DFT results

We ran DFT-HSE06 on Sr2Au3Ag4 (Fmmm) (+1.5% uniaxial strain along [001], other dimensions held) and found that its mean density of states in a window of roughly ±0.2 eV centred on E_F is 0.303 states/eV per atom, its strain energy per atom is 1.489 meV per atom and its σ_uniaxial (tensile > 0) is 1.329 GPa.
We ran PET-OMat-S (machine-learned potential) on PdPtGe₂ (#31) (-0.75% biaxial strain in the (001) plane) and found that its strain energy per atom is 1.136 meV per atom and its half-trace of the in-plane stress tensor (compression negative) is -1.475 GPa.
When ZrNb3Fe (R3m) is calculated with PET-OMat-S (machine-learned potential), the Hill shear modulus is 36.07 GPa, the modulus of elasticity (Hill average) is 99.69 GPa, the C11 is 185.4 GPa, the C12 is 117.8 GPa, the C13 is 120.3 GPa and the C33 is 181.0 GPa.
We ran HISS+SOC on RnF₃ (#14) and found that its calculated lowest direct bandgap is 3.671 eV.
When La6Bi3PTe2 (C2/m) is calculated with DFT (LDA), the mean density of states in a window of roughly ±0.4 eV centred on E_F is 0.346 states/eV per atom.
When FeB-type TiB is calculated with DFT-r2SCAN, the atomic volume is 10.6 A^3/atom. When it is measured, the volume is 10.67 Å³/atom (diffraction).
When HgAsP (#5) is calculated with BEEF-vdW (remark: doubtful), the mean density of states in a window of roughly ±0.2 eV centred on E_F is 0.298 states/eV per atom.
When CoMn₅ (#47) is calculated with TASK, the calculated band gap is 0.00 eV.
When Sn₂O₃H₂ (#148) is calculated with DFT (LDA), the atomic volume is 12.3 A^3/atom.
When Na2AlH5 (P4/mmm) (+1.2% biaxial strain in the (110) plane) is calculated with DFT-r2SCAN, the atomic volume is 12.1 A^3/atom.
When V2SSe3 (Pmn21) (+3% biaxial strain in the (001) plane, other dimensions held) is calculated with rev-vdW-DF2, the spin polarization around the Fermi energy is 18.38 %, the maximum local spin moment is 0.803 μB, the strain energy per atom is 13.97 meV per atom and the half-trace of the in-plane stress tensor (compression negative) is 3.816 GPa.
When HgTe (#194) is calculated with DFT-PBEsol (remark: doubtful: the k-mesh, or the interpolation on it, may be too coarse), the unit-cell edge length a is 4.849 Å, the unit-cell edge length c is 6.603 Å, the mean distance to the closest neighbouring atom is 2.800 Å, the shortest bond length from Te to its first coordination sphere is 2.800 Å and the maximum first-shell bond length around tellurium is 2.800 Å.
We ran DFT-HSE06 on Rb₂GeBr₃Cl₂I (#1) (Cm order with 40% unlike pairs) and found that its median energy of optical transitions is 8.241 eV.
When TaZr₃Ge₂ (#164) is calculated with PET-OMat-S (machine-learned potential), the E_f is -0.47 eV/atom.
We ran r2SCAN+D3(BJ) on HfTiSnS6 (R-3) (+2.25% uniaxial strain along [11-20]) and found that its atomic volume is 21.9 A^3/atom.
When Ru₈Mo (#139) is calculated with DFT-r2SCAN, the atomic volume is 13.8 A^3/atom.
We ran SCAN on Sn2SiGe2 (R3m) and found that its calculated band gap is 0.00 eV.
When Al₂In₃PSb₄ (#5) is calculated with DFT-r2SCAN, the calculated band gap is 0.87 eV.
We ran DFT-r2SCAN on TlWCl₆ (#216) and found that its mean density of states in a window of roughly ±0.2 eV centred on E_F is 1.107 states/eV per atom.
We ran TASK on PbMoV₂ (#40) and found that its mean density of states in a window of roughly ±0.2 eV centred on E_F is 0.430 states/eV per atom.
When orthorhombic AgCNS (-1% uniaxial strain along [001]) is calculated with DFT-r2SCAN, the calculated lowest direct bandgap is 2.739 eV.
We ran DFT-r2SCAN on SnCd2S2Se (I4mm) (+0.75% biaxial strain in the (110) plane) and found that its unit-cell edge length a is 4.013 Å, its unit-cell edge length c is 17.04 Å, its density ρ is 5.890 g/cm³, its mean distance to the closest neighbouring atom is 2.749 Å, its shortest bond length from Sn to its first coordination sphere is 2.724 Å and its maximum first-shell bond length around tin is 3.072 Å.
We ran DFT-PBEsol on NiLi₂Br₅ (#8) (+1.6% biaxial strain in the (010) plane) and found that its unit-cell edge length a is 10.15 Å, its b lattice parameter is 8.562 Å, its unit-cell edge length c is 5.342 Å, its density ρ is 3.969 g/cm³, its mean distance to the closest neighbouring atom is 2.440 Å and its shortest bond length from Li to its first coordination sphere is 2.583 Å.
When HgPt₂Ca₂ (#71) is calculated with DFT-PBEsol, the bulk modulus K is 86 GPa.
When Ir₂Nb (#63) is calculated with SevenNet-0 (machine-learned potential) (remark: doubtful: it relaxed to a cell whose proportions differ from the given one's by over 8%), the Hill shear modulus is 46.62 GPa, the modulus of elasticity (Hill average) is 132.6 GPa, the ν_VRH is 0.422, the polycrystalline P-wave velocity is 4.529 km s⁻¹, the polycrystalline shear wave velocity is 1.662 km s⁻¹ and the Debye temperature from elastic constants is 224.6 K.
When AgEuTeF (#129) is calculated with DFT-r2SCAN, the C44 is 27.19 GPa, the maximum local spin moment is 6.583 μB, the ν_VRH is 0.310, the polycrystalline P-wave velocity is 3.353 km s⁻¹, the polycrystalline shear wave velocity is 1.761 km s⁻¹ and the Debye temperature from elastic constants is 208.7 K.
When beta-Li₃PO₄ (-1% uniaxial strain along [100]) is calculated with evGW@r2SCAN, the calculated lowest direct bandgap is 10.33 eV. As measured, unstrained Li3PO4 (Pnma) has an optical gap of 8.37 eV (single crystal, 78 K, optical absorption edge at K = 100 cm-1).
We ran DFT-PBEsol on Au₅Mo₃ (#25) and found that its mean density of states in a window of roughly ±0.2 eV centred on E_F is 0.519 states/eV per atom.
We ran HSE06+D3 on ScSF (#59) and found that its effective mass of electrons is 1.77 m_e.
We ran DFT-PBEsol on NiPd₃Fe₄ (#139) (+1.6% biaxial strain in the (001) plane, other dimensions held) and found that its mean distance to the closest neighbouring atom is 2.613 Å, its shortest bond length from Pd to its first coordination sphere is 2.598 Å and its maximum first-shell bond length around palladium is 2.668 Å.
When Ga₂Mo₃ (#127) is calculated with LAK, the calculated band gap is 0.00 eV.
When GaScYLaC (#47) (+0.8% biaxial strain in the (001) plane) is calculated with PET-OMat-S (machine-learned potential), the strain energy per atom is 1.388 meV per atom and the half-trace of the in-plane stress tensor (compression negative) is 1.205 GPa.